{"formula": "SnGeSi2O8", "sg": "Immm", "case": "uniaxially strained by +2% along [100]", "xc": "DFT-r2SCAN", "unit-cell parameter a [Å]": 5.851, "unit-cell parameter b [Å]": 6.085, "unit-cell parameter c [Å]": 6.272, "mass density [g/cc]": 5.585, "average nearest-neighbor distance ⟨d_NN⟩ [Å]": 1.824, "shortest Ge nearest-neighbour distance [Å]": 1.876}
{"formula": "VSiC2", "sg": "P63mc", "case": "uniaxially strained by -0.75% along [1-100]", "xc": "DFT-r2SCAN", "unit-cell parameter a [Å]": 3.083, "unit-cell parameter c [Å]": 10.52, "mass density [g/cc]": 3.933, "average nearest-neighbor distance ⟨d_NN⟩ [Å]": 1.900, "shortest Si nearest-neighbour distance [Å]": 1.872, "longest Si–X distance (X = first-shell neighbor) [Å]": 1.922}
{"formula": "In4GaPAs4", "sg": "R3m", "xc": "DFT-PBEsol", "unit-cell parameter a [Å]": 4.217, "unit-cell parameter c [Å]": 51.70, "mass density [g/cc]": 5.377, "average nearest-neighbor distance ⟨d_NN⟩ [Å]": 2.548, "shortest P nearest-neighbour distance [Å]": 2.362, "longest P–X distance (X = first-shell neighbor) [Å]": 2.567}
{"formula": "MoO3 (molybdenum trioxide)", "sg": "Cmcm", "xc": "rev-vdW-DF2", "unit-cell parameter a [Å]": 3.768, "unit-cell parameter b [Å]": 14.42, "unit-cell parameter c [Å]": 3.747, "mass density [g/cc]": 4.697, "average nearest-neighbor distance ⟨d_NN⟩ [Å]": 1.802, "shortest Mo nearest-neighbour distance [Å]": 1.679, "experiment": "MoO3 (orthorhombic, Pnma): density 4.71 g/cm³"}
{"formula": "novgorodovaite (CaCH2O3Cl)", "case": "+1% biaxial strain parallel to (001)", "xc": "DFT-PBEsol", "unit-cell parameter a [Å]": 9.871, "unit-cell parameter b [Å]": 7.329, "unit-cell parameter c [Å]": 6.949, "mass density [g/cc]": 2.442, "average nearest-neighbor distance ⟨d_NN⟩ [Å]": 1.417, "shortest O nearest-neighbour distance [Å]": 1.000, "experiment": "CaCH2O3Cl (C2/m): b = 7.38 Å (single crystal, 297 K, single-crystal X-ray diffraction, on the paper's own axes)"}
{"formula": "ZnAl2SnO6", "sg": "P-3m1", "case": "-2% biaxial strain parallel to (0001)", "xc": "PBE+D3(BJ)", "unit-cell parameter a [Å]": 3.050, "unit-cell parameter c [Å]": 13.91, "mass density [g/cc]": 4.948, "average nearest-neighbor distance ⟨d_NN⟩ [Å]": 1.885, "shortest Zn nearest-neighbour distance [Å]": 2.104, "longest Zn–X distance (X = first-shell neighbor) [Å]": 2.104}
{"formula": "Ge3Si5", "sg": "Amm2", "case": "-1.6% uniaxial strain along [010]", "xc": "DFT (LDA)", "unit-cell parameter a [Å]": 3.883, "unit-cell parameter b [Å]": 7.628, "unit-cell parameter c [Å]": 11.01, "mass density [g/cc]": 3.649, "average nearest-neighbor distance ⟨d_NN⟩ [Å]": 2.352, "shortest Si nearest-neighbour distance [Å]": 2.336}
{"formula": "VW3", "sg": "Cmmm", "xc": "DFT-PBEsol", "unit-cell parameter a [Å]": 3.112, "unit-cell parameter b [Å]": 4.435, "unit-cell parameter c [Å]": 8.720, "mass density [g/cc]": 16.62, "average nearest-neighbor distance ⟨d_NN⟩ [Å]": 2.649, "shortest W nearest-neighbour distance [Å]": 2.629}
{"formula": "silicon-III", "xc": "DFT-PBE", "unit-cell parameter a [Å]": 6.660, "mass density [g/cc]": 2.526, "average nearest-neighbor distance ⟨d_NN⟩ [Å]": 2.334, "shortest Si nearest-neighbour distance [Å]": 2.334, "longest Si–X distance (X = first-shell neighbor) [Å]": 2.397, "experiment": "a = 6.628 Å (polycrystal, X-ray diffraction), density 2.559 g/cm³ (Si-III (gamma), cubic, metastable, after pressure release)"}
{"formula": "wurtzite indium arsenide", "xc": "DFT-PBEsol", "unit-cell parameter a [Å]": 4.295, "unit-cell parameter c [Å]": 7.057, "mass density [g/cc]": 5.589, "average nearest-neighbor distance ⟨d_NN⟩ [Å]": 2.634, "minimum distance from In to any other atom [Å]": 2.634, "experiment": "a = 4.274 Å (wurtzite); InAs (cubic, F-43m): density 5.667 g/cm³ (300 K)"}
{"formula": "Bi2Se3", "case": "sheet", "xc": "DFT-r2SCAN", "unit-cell parameter a [Å]": 4.155, "average nearest-neighbor distance ⟨d_NN⟩ [Å]": 2.903, "thickness between the outermost atoms [Å]": 6.997}
{"formula": "RuFe2Pt", "sg": "P4/mmm", "xc": "DFT-PBEsol", "remark": "not the ground state", "unit-cell parameter a [Å]": 3.066, "unit-cell parameter c [Å]": 5.493, "mass density [g/cc]": 13.11, "average nearest-neighbor distance ⟨d_NN⟩ [Å]": 2.551}
{"formula": "ZrSeTe", "case": "2D slab", "xc": "DFT-PBEsol", "unit-cell parameter a [Å]": 3.812, "average nearest-neighbor distance ⟨d_NN⟩ [Å]": 2.739, "thickness between the outermost atoms [Å]": 3.381}
{"formula": "Mo2SSe2Te", "sg": "P3m1", "case": "P3m1 ordering, 8% unlike pairs", "xc": "rev-vdW-DF2", "unit-cell parameter a [Å]": 3.326, "unit-cell parameter c [Å]": 13.11, "mass density [g/cc]": 6.733, "average nearest-neighbor distance ⟨d_NN⟩ [Å]": 2.535}
{"formula": "Zn3S2Se", "sg": "P3m1", "xc": "DFT-PBEsol", "unit-cell parameter a [Å]": 3.848, "unit-cell parameter c [Å]": 18.91, "mass density [g/cc]": 4.647, "average nearest-neighbor distance ⟨d_NN⟩ [Å]": 2.335, "shortest S nearest-neighbour distance [Å]": 2.311, "longest S–X distance (X = first-shell neighbor) [Å]": 2.341}
{"formula": "AgHgAsS3", "sg": "Cc", "case": "-1.6% biaxial strain parallel to (010)", "xc": "DFT-r2SCAN", "unit-cell parameter a [Å]": 6.590, "unit-cell parameter b [Å]": 11.49, "unit-cell parameter c [Å]": 7.719, "mass density [g/cc]": 5.965, "average nearest-neighbor distance ⟨d_NN⟩ [Å]": 2.341, "shortest S nearest-neighbour distance [Å]": 2.261, "experiment": "AgHgAsS3 (Cc): a = 6.643, c = 7.732 Å (X-ray diffraction, on the paper's own axes); unstrained AgHgAsS3 (laffittite, Cc): density 6.11 g/cm³"}
{"formula": "NbMoPt4Si6", "sg": "Pm", "case": "uniaxially strained by -1% along [010]", "xc": "DFT-PBEsol", "unit-cell parameter a [Å]": 5.486, "unit-cell parameter b [Å]": 3.496, "unit-cell parameter c [Å]": 9.227, "mass density [g/cc]": 10.68, "average nearest-neighbor distance ⟨d_NN⟩ [Å]": 2.441, "shortest Si nearest-neighbour distance [Å]": 2.394}
{"formula": "BaSrHf2O6", "sg": "Amm2", "xc": "DFT (LDA)", "unit-cell parameter a [Å]": 8.179, "unit-cell parameter b [Å]": 5.784, "unit-cell parameter c [Å]": 5.784, "mass density [g/cc]": 8.228, "average nearest-neighbor distance ⟨d_NN⟩ [Å]": 2.205}
{"formula": "HoV6Ge4Si2", "sg": "P6/mmm", "xc": "DFT-PBE", "unit-cell parameter a [Å]": 5.213, "unit-cell parameter c [Å]": 8.425}
{"formula": "BaSO4", "sg": "F-43m", "xc": "DFT-PBEsol", "unit-cell parameter a [Å]": 7.248, "mass density [g/cc]": 4.071, "average nearest-neighbor distance ⟨d_NN⟩ [Å]": 1.739, "experiment": "BaSO4 (orthorhombic, Pnma): density 4.5 g/cm³ (298 K)"}
{"formula": "FeNi2O3", "sg": "P-3m1", "xc": "DFT-PBEsol", "remark": "not the ground state", "unit-cell parameter a [Å]": 2.939, "unit-cell parameter c [Å]": 7.269, "mass density [g/cc]": 6.757, "average nearest-neighbor distance ⟨d_NN⟩ [Å]": 2.077, "shortest O nearest-neighbour distance [Å]": 2.061, "longest O–X distance (X = first-shell neighbor) [Å]": 2.102}
{"formula": "Tm3Mn2C6", "sg": "P63/m", "xc": "DFT-PBE", "unit-cell parameter a [Å]": 8.034, "unit-cell parameter c [Å]": 4.890}
{"formula": "ZrSi4C3Ge2", "sg": "R3m", "case": "at 3 GPa", "xc": "DFT-PBEsol", "unit-cell parameter a [Å]": 3.039, "unit-cell parameter c [Å]": 51.57, "mass density [g/cc]": 4.649, "average nearest-neighbor distance ⟨d_NN⟩ [Å]": 2.083, "shortest C nearest-neighbour distance [Å]": 1.846, "longest C–X distance (X = first-shell neighbor) [Å]": 1.915}
{"formula": "W3MoO12", "sg": "Pmm2", "case": "-1.5% uniaxial strain along [010]", "xc": "DFT-PBEsol", "unit-cell parameter a [Å]": 5.343, "unit-cell parameter b [Å]": 10.44, "unit-cell parameter c [Å]": 3.969, "mass density [g/cc]": 6.293, "average nearest-neighbor distance ⟨d_NN⟩ [Å]": 1.814, "shortest O nearest-neighbour distance [Å]": 1.713}
{"formula": "Ge2Si9C", "sg": "P3m1", "case": "+1.6% biaxial strain in the (0001) plane", "xc": "DFT-PBEsol", "unit-cell parameter a [Å]": 3.810, "unit-cell parameter c [Å]": 18.57, "mass density [g/cc]": 2.916, "average nearest-neighbor distance ⟨d_NN⟩ [Å]": 2.270, "shortest Si nearest-neighbour distance [Å]": 1.922, "longest Si–X distance (X = first-shell neighbor) [Å]": 2.429}
{"formula": "HgZnO2", "sg": "P3m1", "xc": "DFT-PBEsol", "unit-cell parameter a [Å]": 3.325, "unit-cell parameter c [Å]": 17.71, "mass density [g/cc]": 8.754, "average nearest-neighbor distance ⟨d_NN⟩ [Å]": 2.019}
{"formula": "WN", "sg": "P63mc", "case": "+1.5% biaxial strain in the (0001) plane", "xc": "DFT-PBEsol", "unit-cell parameter a [Å]": 2.930, "unit-cell parameter c [Å]": 6.343, "mass density [g/cc]": 13.93, "average nearest-neighbor distance ⟨d_NN⟩ [Å]": 1.982, "shortest N nearest-neighbour distance [Å]": 1.982, "longest N–X distance (X = first-shell neighbor) [Å]": 2.068, "experiment": "unstrained WN (phase not stated): density 15940 kg/m³"}
{"formula": "GeSi3C4", "sg": "R3m", "case": "at 20 GPa", "xc": "DFT-PBEsol", "unit-cell parameter a [Å]": 2.836, "unit-cell parameter c [Å]": 34.06, "mass density [g/cc]": 4.303, "average nearest-neighbor distance ⟨d_NN⟩ [Å]": 1.780, "shortest C nearest-neighbour distance [Å]": 1.699, "longest C–X distance (X = first-shell neighbor) [Å]": 1.943}
{"formula": "ReMn5Pt2", "sg": "Amm2", "case": "-1.6% uniaxial strain along [001]", "xc": "DFT-PBEsol", "unit-cell parameter a [Å]": 4.087, "unit-cell parameter b [Å]": 5.300, "unit-cell parameter c [Å]": 8.854, "mass density [g/cc]": 14.74, "average nearest-neighbor distance ⟨d_NN⟩ [Å]": 2.420, "shortest Pt nearest-neighbour distance [Å]": 2.509}
{"formula": "MnNi3", "sg": "P4/mmm", "case": "-0.8% uniaxial strain along [001]", "xc": "DFT-PBE", "unit-cell parameter a [Å]": 2.521, "unit-cell parameter c [Å]": 7.028, "mass density [g/cc]": 8.591, "average nearest-neighbor distance ⟨d_NN⟩ [Å]": 2.498, "shortest Ni nearest-neighbour distance [Å]": 2.493, "longest Ni–X distance (X = first-shell neighbor) [Å]": 2.521}
{"formula": "Cd3MnAs2I2", "sg": "P3m1", "case": "uniaxially strained by -1% along [1-100]", "xc": "DFT-PBEsol", "unit-cell parameter a [Å]": 4.434, "unit-cell parameter c [Å]": 14.84, "mass density [g/cc]": 5.189, "average nearest-neighbor distance ⟨d_NN⟩ [Å]": 2.608, "shortest As nearest-neighbour distance [Å]": 2.398, "longest As–X distance (X = first-shell neighbor) [Å]": 2.576}
{"formula": "TaNbP2", "sg": "Imm2", "case": "+1% biaxial strain parallel to (100)", "xc": "DFT-PBEsol", "unit-cell parameter a [Å]": 3.279, "unit-cell parameter b [Å]": 3.354, "unit-cell parameter c [Å]": 11.41, "mass density [g/cc]": 8.888, "average nearest-neighbor distance ⟨d_NN⟩ [Å]": 2.525, "shortest P nearest-neighbour distance [Å]": 2.520}